First-principles data

EAM (force field) gives CsCl-type TaW an energy per atom referenced to the P2/m structure of 18.45 meV per atom. PBE predicts that Ga2HgS4 in P-42m, tetragonal has an elastic constant C33 of 57.64 GPa, an elastic constant C44 of 25.11 GPa, a Poisson's ratio ν_H in the Hill approximation of 0.280, a polycrystalline longitudinal sound velocity of 3.913 km s⁻¹, an aggregate shear-wave velocity V_S of 2.164 km s⁻¹ and an elastic Debye temperature θ_D of 250.2 K. PET-OMat-S (machine-learned potential) gives Cd5S3Se3Zn in P3m1, trigonal (ε_biax = -1% in the (0001) plane) an E_strain of 1.390 meV per atom and an average in-plane stress (tensile positive) of -0.836 GPa. rev-vdW-DF2 gives an ultrathin sheet of AlN (strained -1.6% along both in-plane axes) an E_vac − E_VBM of 5.49 eV. LDA gives Al2GaP2As in P3m1 (+3% biaxial strain in the (10-10) plane, other dimensions held) a directionally averaged hole effective mass (harmonic mean) of 0.166 m₀. LDA gives H2CdO2 in P-3m1 (-1% biaxial strain in the (0001) plane) an E_strain of 0.945 meV per atom and an average in-plane stress (tensile positive) of -1.653 GPa. GLLB-SC predicts that ClK (under 3 GPa pressure) has an average electron effective mass of 0.48 m₀. Experimentally, ClK (Fm-3m) at ambient pressure has an electron mass of 0.9 m_e (polaron mass, approximate, cyclotron resonance). PBE gives AgAsSe2 in P3m1, trigonal a mean atomic volume of 27.8 Å³ per atom. In the lab, AgAsSe2 (R-3m) shows a volume of 22.54 Å³/atom (diffraction). PBE predicts that BaNiSnTe4 in I-4, tetragonal has a density of 6.117 g/cm³, an average nearest-neighbor distance of 2.750 Å, an a-axis length of 9.086 Å, a c-axis length of 5.426 Å and an average Ni-site bond length (4 nearest neighbors) of 2.562 Å. PBE predicts that ordered Na0.5Li0.5BO2 in I-4, tetragonal (-3.6% [110] uniaxial strain) has an average electron effective mass of 0.65 m₀. AM05 predicts that an ultrathin sheet of Mo2Re2S10W (strained +2.4% along both in-plane axes) has a theoretical bandgap of 0.47 eV. PBE gives C4HfTa3 in Pm-3m, cubic ((111) biaxial strain, ε_∥ = +3%, ε_⊥ = 0) a density of states within about 0.2 eV of the Fermi energy of 0.303 states/eV per atom, an E_strain of 43.19 meV per atom and an average in-plane stress (tensile positive) of 18.88 GPa. PBEsol predicts that ClHNa2 in R-3m, rhombohedral has an elastic constant C13 of 13.19 GPa, an elastic constant C33 of 44.26 GPa, an elastic constant C44 of 16.03 GPa, a Poisson's ratio ν_H in the Hill approximation of 0.251, a polycrystalline longitudinal sound velocity of 4.744 km s⁻¹ and an aggregate shear-wave velocity V_S of 2.735 km s⁻¹. PET-OMat-S (machine-learned potential) gives As6Ga5In in P3m1, trigonal a wavenumber of the lowest-lying optical phonon at the Brillouin zone centre (negative if imaginary) of 32.78 cm^-1. PBE+D3(BJ) predicts that MoS8TaW2 in P-6m2, hexagonal (ε_biax = -1% in the (0001) plane) has a strain perpendicular to the (0001) plane of 0.297 %. PBEsol predicts that Ga2GeMgN4 in I-4, tetragonal (ε_biax = +0.75% in the (001) plane) has a mean atomic volume of 11.6 Å³ per atom.